First-principles data

compound  space group  system  theory  remark  result  measured
AlInPSb  Pmm2, orthorhombic  -1% biaxial strain in the (001) plane  revPBE+D3(BJ)  without LO-TO splitting  maximum zone-center phonon frequency (no LO-TO splitting) 395 1/cm  -
CsLi6BiO6  R-3m  -  mBJ  doubtful  mh* (harmonic average over directions) 1.458 m₀  -
AgCuAl intermetallic  P3m1, trigonal  -  PBEsol  -  unit-cell parameter a 2.810 angstrom; lattice constant c 6.408 angstrom; mass per unit volume 7.518 g cm⁻³; nearest-neighbor distance averaged over all atoms 2.604 angstrom; shortest bond length from Al to its first coordination sphere 2.544 angstrom; distance from Al to its farthest first-shell neighbor 2.810 angstrom  -
Mg3Zn2O5 (magnesium zinc oxide)  R-3m, rhombohedral  +1.5% uniaxial strain along [0001]  PBEsol  -  V/N 9.6 Å3/atom  -
Mg2STe  P3m1, trigonal  -  PBEsol  -  V/N 27.5 Å3/atom  -
SnGe2O6  C222  at 2.5 GPa  r²SCAN  -  unit-cell parameter a 5.439 angstrom; length of lattice vector b 9.588 angstrom; lattice constant c 6.133 angstrom; mass per unit volume 3.738 g cm⁻³; nearest-neighbor distance averaged over all atoms 1.745 angstrom; average Ge-site bond length (4 nearest neighbors) 1.723 angstrom  -
Sn5Si3 (tin silicide)  P3m1, trigonal  -  GFN1-xTB (tight binding)  without LO-TO splitting  maximum zone-center phonon frequency (no LO-TO splitting) 351 1/cm  -
FeNbO3  Cmcm  -  r²SCAN  -  net magnetic moment μ 0.61 μ_B/atom  -
TlRbSn2I6 (thallium rubidium tin iodide)  P4/mmm, tetragonal  -  PBE  -  V/N 48.9 Å3/atom  -
Cd2SeTe4Zn3  R3m, rhombohedral  -2.4% uniaxial strain along [1-100]  LDA  -  electron effective mass 0.06 m₀  -
O8Si3Ti  P-3m1, trigonal  P3m1 order with 20% unlike pairs  PBEsol  -  mass per unit volume 1.940 g cm⁻³; nearest-neighbor distance averaged over all atoms 1.647 angstrom; unit-cell parameter a 5.325 angstrom; lattice constant c 18.13 angstrom  -
Hg3Zn5S8 (mercury zinc sulfide)  Pm, monoclinic  +3% uniaxial strain along [010]  LDA  -  unit-cell parameter a 6.681 angstrom; length of lattice vector b 3.971 angstrom; lattice constant c 12.65 angstrom; mass per unit volume 5.864 g cm⁻³; nearest-neighbor distance averaged over all atoms 2.338 angstrom; shortest bond length from Hg to its first coordination sphere 2.492 angstrom  -
CuAu-ordered InGaSb2  P-4m2  +1.8% shear strain between [100] and [001]  MACE-MPA-0 (machine-learned potential)  -  min. optical phonon freq. at Γ (imag. as negative) 49.94 1/cm  -
HgPbS2 (mercury lead sulfide)  P4/mmm, tetragonal  -  PBEsol  -  E_form -0.27 eV/atom  -
Tl2TiF6 (thallium titanium fluoride)  P-3m1, trigonal  -  PET-MAD-S 1.6 (machine-learned potential)  -  modulus of rigidity (Hill average) 14.55 GPa; aggregate Young's modulus Y (VRH) 38.30 GPa; elastic stiffness coefficient c11 60.59 GPa; elastic stiffness coefficient c12 29.20 GPa; elastic stiffness coefficient c13 23.70 GPa; elastic stiffness coefficient c33 44.15 GPa  -
TlGaTe2 (thallium gallium telluride)  -  isolated sheet, +0.75% uniaxial strain in its plane, at right angles to a shortest lattice vector  PBEsol  doubtful  IP 4.74 eV  -
Sr4ZrTi3O12 (strontium zirconium titanium oxide)  Pmmm, orthorhombic  at 2 GPa  PBEsol  -  V/N 12.3 Å3/atom  -
Ca2AlBiO6 (calcium aluminum bismuth oxide)  Fm-3m, cubic  at 6 GPa  PBEsol  -  electron effective mass 0.25 m₀  -
CHfN2Zr2  I4mm, tetragonal  +2.4% biaxial strain in the (001) plane, other dimensions held  PBE  -  nearest-neighbor distance averaged over all atoms 2.302 angstrom; shortest bond length from Zr to its first coordination sphere 2.308 angstrom; distance from Zr to its farthest first-shell neighbor 2.364 angstrom  -
CsCl-type HgMn  Pm-3m, cubic  -  AM05  -  density of electronic states g(E) within roughly 0.4 eV on either side of the Fermi level 0.585 states/eV per atom; largest on-site spin moment 3.593 Bohr magnetons  ordered moment = 3.7 μB (powder, for Mn, neutron diffraction)
GaAg intermetallic  Pm-3m, cubic  -  PBEsol  -  mass per unit volume 8.721 g cm⁻³; nearest-neighbor distance averaged over all atoms 2.800 angstrom; unit-cell parameter a 3.234 angstrom; average Ga-site bond length (8 nearest neighbors) 2.800 angstrom  a = 3.171 Å (diffraction)
3C-AlN  -  -1.6% biaxial strain in the (110) plane  PBE+D3  -  calculated direct gap Eg,dir 4.281 eV  AlN (F-43m): smallest direct gap = 5.93 eV (film, spectroscopic ellipsometry)
CdHg3S4 (cadmium mercury sulfide)  P3m1, trigonal  -  Stillinger-Weber (force field)  -  V/N 25.1 Å3/atom  -
PtPd2CoSi4 (platinum palladium cobalt silicide)  Pm, monoclinic  -  PBEsol  -  density of electronic states g(E) within roughly 0.2 eV on either side of the Fermi level 0.244 states/eV per atom  -
Ca2BiNbO6 (calcium bismuth niobium oxide)  I4/m, tetragonal  -  HSE06@PBE  -  calculated energy gap 3.32 eV  -
InGaN2 (indium gallium nitride)  Pmn21, orthorhombic  -2% uniaxial strain along [010]  PBE  -  calculated energy gap 0.38 eV  In0.5Ga0.5N (alloy, wurtzite, P63mc): band gap = 1.75 eV (film, 295 K, optical absorption)
Sb4SeTe5  P1  -0.5% biaxial strain in the (010) plane  HSE06  -  calculated direct gap Eg,dir 0.333 eV  -
Ta2Nb2WGe5  R-3m  -  PW91  doubtful: it includes the strain energy of another functional's geometry  E_form 0.18 eV/atom  -
Ba2ZrTiO6  P4mm  +3% biaxial strain in the (001) plane  B3LYP  -  calculated direct gap Eg,dir 4.208 eV  -
Ga2PSb  R3m  -3% biaxial strain in the (0001) plane  LDA  -  density of electronic states g(E) within roughly 0.2 eV on either side of the Fermi level 0.057 states/eV per atom; strain-induced change in total energy 21.34 meV per atom; average in-plane normal stress (+ tensile, − compressive) -5.028 GPa  -
CuCrO2 (copper chromium oxide)  C2/m, monoclinic  +1% biaxial strain in the (001) plane  r²SCAN  -  mh* (harmonic average over directions) 1.587 m₀; largest on-site spin moment 2.822 Bohr magnetons  CuCrO2 (R-3m): ordered moment = 2.8 μB (for Cr, give or take 0.2, the largest moment of an elliptical helix, at 5 K, by neutron diffraction, on a single crystal)
Ca2FeTaO6 (calcium iron tantalum oxide)  P4/mmm, tetragonal  -  HSE06  doubtful  largest on-site spin moment 4.257 Bohr magnetons  -